Simulation summary

Pt2Ga5 (space group R-3m, #166) / DFT (r2SCAN) / electronic DOS in a window of about ±0.2 eV centered on the Fermi energy 0.315 states/eV per atom
TiIr2Ge (space group Fm-3m, #225), on the lattice of FeIr2Ge / AM05 / electronic DOS in a window of about ±0.2 eV centered on the Fermi energy 1.614 states/eV per atom / average Fermi velocity 2.060 10⁵ m/s
SrMg6Zn4 (space group P-6m2, #187) / MACE-MPA-0 (machine-learned potential) / heat of formation -0.13 eV/atom
ZnN6 (space group C2, #5), -1% biaxial strain in the (001) plane / DFT (r2SCAN) / volume per atom 13.7 Å³/atom
InAl3NAs3 (space group P3m1, #156) / DFT-PBEsol / heat of formation -0.19 eV/atom
ScU3Cu8Si8 (space group I4mm, #107), +4.5% biaxial strain in the (001) plane / DFT-PBEsol / magnetic moment 0.31 μB/atom
VNb2WSe8 (space group Pmm2, #25) / BEEF-vdW / volume per atom 23.2 Å³/atom
TiCrMo2C2N2 (space group P-3m1, #164) / DFT-PBEsol / electronic DOS in a window of about ±0.4 eV centered on the Fermi energy 0.459 states/eV per atom / spin polarization around the Fermi energy -1.34 % / max. atomic spin moment m_s 0.277 Bohr magnetons
V2MoSe6 (space group P-6m2, #187), -1% uniaxial strain along [11-20] / hybrid DFT (HSE06) / calculated band gap 0.47 eV
MnBi2AlO6 (space group R3, #146) / rev-vdW-DF2 (remark: doubtful: it includes the strain energy of another functional's geometry) / heat of formation -1.92 eV/atom
C15 ZrCo2 (space group Fd-3m) / MACE-MPA-0 (machine-learned potential) / heat of formation -0.31 eV/atom [measured: formation enthalpy = -107 kJ/mol (298 K, direct synthesis calorimetry)]
CuMnO2 (space group P-1, #2), +1% uniaxial strain along [100] / DFT-PBEsol / m_h* (harmonic average over directions) 1.641 m₀ / max. atomic spin moment m_s 3.482 Bohr magnetons / E(ε) − E(0) 0.568 meV/atom / uniaxial tensile stress (negative in compression) 1.813 GPa [measured: unstrained CuMnO2 (triclinic, magnetically ordered, P-1): ordered moment = 3.05 μB (powder, for Mn, earlier neutron diffraction)]